rocksalt hafnium nitride, under +5.4% shear between [110] and [001] | r2SCAN | DOS near E_F (about ±0.2 eV): 0.285 states/eV per atom | Fermi velocity averaged over the Fermi surface: 11.16 10⁵ m/s | direction-averaged Drude plasma frequency: 9.199 eV | product of resistivity and electron mean free path, averaged over directions: 6.823 10⁻¹⁶ Ω m² | shear stress τ: 6.567 GPa [experimental value: HfN (Fm-3m): plasma energy 8.09 eV (film, 295 K, Drude-Lorentz fit to published optical spectra)]